According to B3LYP, Reuss's bound, as under hydrostatic pressure, buetschliite (K₂CaC₂O₆) has a bulk modulus of 39 GPa. Experimentally, it has a bulk modulus of 48.8 GPa (single crystal, 298 K, single-crystal synchrotron XRD in helium to 6 GPa).
According to rVV10, α-titanium aluminum carbide 312 has a bulk modulus of 156 GPa. When it is measured, the bulk modulus is 165 GPa (sound velocities).
According to PET-OMat, Reuss's bound at 300 K, on a structure that the potential relaxed and DFT didn't, In₅CoCe (P4/mmm) has a bulk modulus of 62 GPa. Measurements on it find a bulk modulus of 78.2 GPa (tetragonal HoCoGa5 type, powder, 295 K, high-pressure x-ray diffraction).
According to RPBE, δ′-Al₃Li has a bulk modulus of 62 GPa.
At the RPA level, magnesium ferrite (MgFe₂O₄) (Imma) (geometry: r2SCAN+U) shows a bulk modulus of 180 GPa. In the lab, MgFe2O4 (alloy, Fd-3m) shows a bulk modulus of 176.3 GPa (ultrasonics at 300 MPa).
At the HSE06+D3 level, infinite-layer NiLaO₂ shows a bulk modulus of 169 GPa.
According to vdW-DF-cx, Reuss's bound, as under hydrostatic pressure, NaCaB5O6(OH)6·5H2O (P-1) has a bulk modulus of 38 GPa.
According to DFT-PBE, β-nickel monoaluminide has a bulk modulus of 161 GPa. Experimentally, it has a bulk modulus of 158 GPa.
At the DFT-PBEsol level, Ca3Al2Si3O12 (Ia-3d) shows a bulk modulus of 163 GPa. Measurements on it find a bulk modulus of 167 GPa (grossular, 300 K).
According to revTPSS, Reuss's bound, as under hydrostatic pressure, diopside (CaMgSi2O6) (C2/c) has a bulk modulus of 105 GPa. In experiments on CaMgSi2O6 (C2/c), the bulk modulus is 113 GPa (clinopyroxene, elasticity measurement).
At the DFT-r2SCAN level, chalcopyrite copper indium diselenide shows a bulk modulus of 62 GPa. As measured, it has a bulk modulus of 48 GPa (chalcopyrite).
At the DFT-r2SCAN level, aluminum antimonide (AlSb) (F-43m) shows a bulk modulus of 56 GPa. Measurements on it find a bulk modulus of 57.3 GPa (4-coordinated).